[DFT (PBE)] MgBa6Sc (space group P-6m2), on the lattice of NaBa6Sc: average nearest-neighbor distance = 4.102 Å, average distance from the Mg site to its 12 nearest neighbors = 4.196 Å
[DFT (PBE)] HfSiO4 (hafnium orthosilicate) (space group Pmc21, #26): density = 3.682 g/cm3, average nearest-neighbor distance = 1.734 Å, lattice parameter a = 5.922 Å, unit-cell edge length b = 7.972 Å, length of lattice vector c = 5.170 Å, average distance from the Hf site to its 4 nearest neighbors = 1.947 Å [expt.: HfSiO4 (phase not stated): density = 6.97 g/cm³]
[r2SCAN meta-GGA] SnGe2Si5 (space group P3m1), +1.6% biaxial strain in the (0001) plane: lattice parameter a = 4.029 Å, length of lattice vector c = 13.04 Å, density = 3.662 g/cm3, average nearest-neighbor distance = 2.417 Å, shortest Ge nearest-neighbour distance = 2.439 Å, longest Ge bond length in the first coordination shell = 2.550 Å
[MACE-MPA-0 (machine-learned potential)] Li2TaNbO6 (space group C2/m, #12): highest zone-center phonon frequency of the computed cell = 743.9 cm^-1, E − E(C2 ordering) = 0.337 meV per atom
[PBE+D3(BJ)] AuBr (space group P42/ncm), -0.75% uniaxial strain along [100] (remark: doubtful): hole effective mass (harmonic mean over directions) = 0.706 m_e
[DFT (PBEsol)] Ti3C2 MXene (space group P63/mmc), at 4 GPa: volumetric strain = -2.481 %
[HSE06@PBE] GeSi3 (space group R3m), -0.75% biaxial strain in the (0001) plane: calculated band gap Eg = 1.00 eV
[GLLB-SC] Ba2ZrPbO6 (space group P4/mmm), -3% uniaxial strain along [001]: electron effective mass = 0.28 m_e
[DFT (PBEsol)] Pb2ZrTiO6 (PZT 50/50) (space group P4mm, #99), (100) biaxial strain, ε = -3%: minimum optical phonon frequency ω_min at the Γ point (imaginary modes negative) = -31.38 cm^-1, mean electronic dielectric constant ε∞ = 6.820, zero-frequency electronic refractive index (directional average) = 2.611 [expt.: PbZr0.5Ti0.5O3 (alloy, P4mm): refractive index = 2.54 (film, ellipsometry at 633 nm); PbZr0.5Ti0.5O3 (perovskite, P4mm): electronic permittivity = 5.64 (film, spectroscopic ellipsometry)]
[HSE06 hybrid DFT] cubic perovskite ScLaO3 (space group Pm-3m), on the lattice of ScInO3: calculated minimum direct energy gap = 4.205 eV [expt.: unstrained ScLaO3 (Pnma): band gap = 6.0 eV (onset of optical conductivity)]
[HSE06@PBE] InGaSSe, freestanding sheet, in-plane εxx = εyy = -1.5%: calculated band gap Eg = 2.21 eV
[MACE-MPA-0 (machine-learned potential)] Li2CuNbO4 (space group P-6m2): volume = 11.8 Å3/atom
[DFT (PBEsol)] scheelite-type calcium molybdate: volume = 12.8 Å3/atom [expt.: volume = 12.98 Å³/atom (diffraction)]
[DFT-LDA] SrZrO3 (SZO) (space group P4mm, #99): heat of formation = -3.76 eV per atom [expt.: SrZrO3 (Pnma): formation enthalpy = -1767.3 kJ/mol, or -3.6634 eV/atom (298 K)]
[DFT (PBE)] TiWO5 (space group Pmm2, #25), +0.8% axial strain in the [010] direction: E(ε) − E(0) = 0.470 meV per atom, uniaxial stress (tension positive) = 1.620 GPa
[SCAN] YAlO3 (yttrium orthoaluminate) (space group R32, #155), -3% axial strain in the [0001] direction: calculated band gap Eg = 4.58 eV